First-principles data

formula	space group	case	experiment	functional	remark	result
BaCaSiO<sub>4</sub>	No. 62	-	-	DFT (r2SCAN)	-	net magnetic moment μ 0.0 μB/atom
YRhCu<sub>4</sub>	No. 216	-	-	DFT (r2SCAN)	-	net magnetic moment μ 0.0 μB/atom
Mg<sub>4</sub>Rh<sub>2</sub>Pt	No. 139	-	-	DFT (r2SCAN)	-	mass density 7.50 g/cm³; energy above the lowest-energy combination of other phases 16 meV atom⁻¹; cohesive energy (E<sub>coh</sub>) 3.93 eV/atom; DOS at E<sub>F</sub> 0.31 per eV per atom
rock-salt ThC	Fm-3m	-	-	DFT (r2SCAN)	-	net magnetic moment μ 0.0 μB/atom
cubic antiperovskite Ba<sub>3</sub>BiN	-	(110) face	-	r2SCAN+rVV10	-	valence band maximum below the vacuum level 1.6 eV
NbS<sub>3</sub>-V	-	-	-	DFT (PBE)	-	average volume per atom 20 Å3/atom
LaIr<sub>2</sub>SiAs	No. 129	(001) face	-	PET-MAD, on structures that it relaxed and DFT didn't	on (001), nearest to As and Ir	energy barrier for dissociating gaseous N<sub>2</sub> on the surface from a machine learning force field (MLFF), with structures optimised by the same model 2.59 eV; transition-state energy for N<sub>2</sub> dissociation (MLIP energies and geometries) 2.59 eV; MLIP energy of adjacent coadsorbed N<sub>2</sub> fragments (MLIP-relaxed structures) 1.61 eV
YTaC<sub>2</sub>	No. 129	-	-	DFT (r2SCAN)	-	net magnetic moment μ 0.0 μB/atom
c-Si	-	(100) face	ionisation energy = 5.3 eV (diamond, single crystal, (100) face, clean 2x1 reconstructed surface)	DFT (r2SCAN)	-	valence band maximum below the vacuum level 5.1 eV
NaBa<sub>4</sub>B<sub>3</sub>N<sub>6</sub>	No. 229	-	-	the study of doping limits (r2SCAN, against HSE06's band edges)	-	E<sub>pin</sub>(p-type) − E<sub>VBM</sub> 0.98 eV; n-type doping limit below the CBM 0.24 eV; max(n-type doping limit below CBM, p-type doping limit above VBM) 0.98 eV
ThZn<sub>2</sub>	No. 191	-	-	DFT (PBE)	-	mass density 9.29 g/cm³; energy above the lowest-energy combination of other phases 8 meV atom⁻¹; cohesive energy (E<sub>coh</sub>) 3.11 eV/atom; DOS at E<sub>F</sub> 1.04 per eV per atom
Zr<sub>3</sub>Al<sub>5</sub>Sb<sub>2</sub>	No. 65	-	-	DFT (r2SCAN)	-	average volume per atom 20 Å3/atom
Al<sub>2</sub>TeSe<sub>2</sub>	No. 36	-	-	r2SCAN+rVV10	-	formation energy from the elements -0.8 eV/atom
4H-SiC, doped with 10^19 cm⁻³ Al, grown at 2000 °C with anion share 1	-	-	-	r2SCAN	-	log₁₀ of the hole density in cm⁻³ 18.25; base-10 logarithm of the compensating charge per cubic centimeter 13.21; solid solubility as log10(atoms/cm³) 20.47; dopant supersaturation -1.26 eV
La<sub>2</sub>GeI<sub>2</sub>	No. 166	-	-	rev-vdW-DF2	-	net magnetic moment μ 0.0 μB/atom
Sc<sub>2</sub>Pt<sub>2</sub>Hg	No. 59	-	-	r2SCAN+rVV10	-	net magnetic moment μ 0.0 μB/atom
Na<sub>3</sub>Sc<sub>2</sub>O<sub>4</sub>F	No. 166	-	-	DD-r2SCANH	-	difference between the lowest direct and fundamental band gaps (E<sub>dir</sub> − E<sub>g</sub>) in DD-r2SCANH 0.61 eV
double perovskite Ba<sub>2</sub>ScTaO<sub>6</sub>	No. 225	-	band gap = 4.66 eV (powder, diffuse reflectance)	hybrid DFT (HSE06)	-	calculated energy gap 4.7 eV
Pt/GaAs(110) interface with its 2-plane Si interlayer terminated by H on the Pt side	-	-	-	r2SCAN	-	n-type Schottky barrier height 1.03 eV
zinc-blende InAs	F-43m	-	band gap = 0.36 eV (zincblende, 298 K)	hybrid DFT (HSE06)	-	calculated E<sub>g</sub>^dir 0.43 eV
Cs<sub>6</sub>S<sub>11</sub>	No. 8	-	-	hybrid DFT (HSE06)	-	calculated energy gap 2.1 eV
CsYNi<sub>4</sub>As<sub>4</sub>	No. 129	-	-	DFT (r2SCAN)	-	mass density 6.41 g/cm³; cohesive energy (E<sub>coh</sub>) 4.12 eV/atom; DOS at E<sub>F</sub> 0.47 per eV per atom
MnFeP2	Pmn21	-	-	DFT (r2SCAN)	the magnetic order is undecided	net magnetic moment μ 0.3 μB/atom
Pa<sub>3</sub>As	No. 221	-	-	DFT (PBE)	-	mass density 14.37 g/cm³; cohesive energy (E<sub>coh</sub>) 6.42 eV/atom; DOS at E<sub>F</sub> 1.64 per eV per atom